Computed values

We ran SevenNet-0 (machine-learned potential) on YNi₂Zn [P6₃/mmc] and found that its G_H is 28.53 GPa, its Young's modulus (Voigt–Reuss–Hill average) is 78.15 GPa, its C11 is 134.2 GPa, its C12 is 91.72 GPa, its C13 is 77.59 GPa and its C33 is 136.7 GPa. When CaSe₂ [C2/c] is calculated with DD-r2SCANH+SOC, the calculated E_g^dir is 1.333 eV. When CaAl₂S₄ [R3̄m] is calculated with r2SCAN+D3(BJ), the wavenumber of the lowest-lying optical phonon at the Brillouin zone centre (negative if imaginary) is 58.66 cm⁻¹. We ran MS-B86bl on SrMgAu₂ [P4/mmm] (at the lattice parameters of CaMgAu₂) and found that its mean density of states in a window of roughly ±0.2 eV centred on E_F is 0.436 states/eV per atom. We ran HISS on Sc2Rh6B [Fm-3m] (on the lattice of Ti2Rh6B) and found that its calculated energy band gap is 0.0 eV. When wolframite-type NiMoO4 [P2/c] (+2% biaxial strain in the (010) plane) is calculated with MACE-MPA-0 (machine-learned potential) (remark: not the ground state), the strain energy per atom is 6.966 meV atom⁻¹ and the avg. in-plane stress (+ = tension) is 4.930 GPa. When Sr2ZrTiO6 [C2/m] (+1.6% biaxial strain in the (001) plane, other dimensions held) is calculated with AM05, the calculated energy band gap is 2.5 eV. When Sb₂S₃ [P2₁/c] is calculated with r2SCAN+D3(BJ), the Sb-site bond length averaged over the 3 nearest neighbours is 2.486 angstrom. When FrKCl₂ [R3̄m] is calculated with r2SCAN+D3(BJ), the enthalpy of formation is -2.2 eV atom⁻¹. We ran HSE06 on Ta₂Al [P6₃/mmc] (remark: without LO-TO splitting) and found that its top zone-centre optical mode is 366 cm⁻¹. We ran PBEsol on RbLiCd3O4 [Cm] (remark: without LO-TO splitting) and found that its top zone-centre optical mode is 502 cm⁻¹. When Hg₃S₂Te [P6₃mc] is calculated with Stillinger-Weber (force field), the G_H is 17.57 GPa, the Young's modulus (Voigt–Reuss–Hill average) is 47.70 GPa, the C11 is 76.02 GPa, the C12 is 44.41 GPa, the C13 is 43.00 GPa and the C33 is 90.27 GPa. When Al3P2As [Imm2] (+0.5% biaxial strain in the (100) plane) is calculated with r2SCAN, the strain energy per atom is 0.592 meV atom⁻¹ and the avg. in-plane stress (+ = tension) is 0.900 GPa. When cinnabar-phase CdTe (uniaxially strained by +1% along [11̄00]) is calculated with HSE06 (remark: without LO-TO splitting), the top zone-centre optical mode is 160 cm⁻¹. In experiments on unstrained CdTe (F-43m), the highest zone-centre phonon is 141 cm⁻¹ (Raman scattering). When Ga₂SnTe₄ [C2/m] is calculated with TM, the mean density of states in a window of roughly ±0.2 eV centred on E_F is 0.304 states/eV per atom. When BiSbSTeSe [Cm] (+1% (100) biaxial strain) is calculated with vdW-DF, the V/N is 34 A^3/atom. We ran MACE-MPA-0 (machine-learned potential) on Ba₂PdCu [Amm2] and found that its wavenumber of the lowest-lying optical phonon at the Brillouin zone centre (negative if imaginary) is 61.31 cm⁻¹. When CeSnO₄ [P4/mmm] is calculated with PBEsol, the V/N is 12 A^3/atom. When Ba₂CaMgZn₂Se₆ [C2/m] is calculated with r2SCAN, the V/N is 27 A^3/atom. We ran MACE-MPA-0 (machine-learned potential) on PbGe [P3m1] (on the lattice of SnGe) (remark: without LO-TO splitting) and found that its top zone-centre optical mode is 254 cm⁻¹. We ran HSE06 on MoSiGe [P3212] (at 3 GPa) and found that its dilatation ΔV/V is -1.378 %. We ran HSE06+D3(BJ) on Ca₃CdF₄Cl₄ [Pm] and found that its calculated energy band gap is 5.7 eV. When Y3PdZn2 [P4/mmm] is calculated with PBEsol, the mean density of states in a window of roughly ±0.2 eV centred on E_F is 0.690 states/eV per atom, the G_H is 37.47 GPa, the Young's modulus (Voigt–Reuss–Hill average) is 96.63 GPa, the C11 is 120.0 GPa, the C12 is 57.64 GPa and the C13 is 56.11 GPa. We ran r2SCAN+D3(BJ) on YCa2SbO6 [R3] (remark: without LO-TO splitting) and found that its top zone-centre optical mode is 734 cm⁻¹.